First-principles data

When wurtzite CdS (P63mc) is calculated with LDA+U, the modulus of rigidity (Hill average) is 18.09 GPa, the isotropic Young's modulus in the Voigt–Reuss–Hill (VRH) scheme is 49.83 GPa, the C11 is 92.88 GPa, the C12 is 58.13 GPa and the C13 is 50.62 GPa. Measurements on it find a shear modulus of 15 GPa (hexagonal, polycrystal, 293 K), a Young's modulus of 45 GPa, a C11 of 83.1 GPa (wurtzite), a C12 of 52.08 GPa (hexagonal, single crystal, 298 K) and a C13 of 51 GPa.
When AgPZn (No. 216) is calculated with AM05, the density of states within about 0.2 eV of the Fermi energy is 0.088 states/eV per atom.
We ran LDA on C2TaZr (No. 123) and found that its density of states within about 0.2 eV of the Fermi energy is 0.282 states/eV per atom and its ⟨v_F⟩ is 7.491 10⁵ m/s.
We ran HSE06@PBE on ordered Ge0.5Si0.5C (No. 187) (+2.25% [11-20]/[0001] shear strain) and found that its calculated minimum direct band gap is 2.313 eV.
When NaLiNb2O6 (R3) is calculated with PBEsol, the calculated band gap is 4.03 eV.
When AlCaHSi (No. 156) is calculated with revPBE+D3(BJ), the average volume per atom is 16.2 Å³/atom.
When β-lithium antimonide (uniaxially strained by -1% along [111]) is calculated with PBEsol, the strain energy is 0.637 meV/atom and the uniaxial stress σ (positive in tension) is -1.052 GPa.
When TiP-type zirconium monoarsenide (No. 194) is calculated with PBEsol, the average volume per atom is 19.9 Å³/atom. As measured, it has a volume of 20.16 Å³/atom (diffraction).
When WP (P63/mmc) is calculated with PBE, the density of states within about 0.2 eV of the Fermi energy is 0.385 states/eV per atom and the ⟨v_F⟩ is 6.835 10⁵ m/s.
When NiSi3P4 (I-42m) (-1% biaxial strain in the (001) plane) is calculated with LDA, the strain energy is 2.007 meV/atom and the mean biaxial stress (tension positive) is -1.787 GPa.
We ran r2SCAN on hcp elemental silver (under biaxial strain of -0.5% in the (0001) plane) (remark: doubtful) and found that its strain energy is 0.581 meV/atom.
When L12 Cu3Pt (uniaxially strained by +2.4% along [001]) is calculated with LDA (remark: doubtful), the uniaxial stress σ (positive in tension) is 2.606 GPa.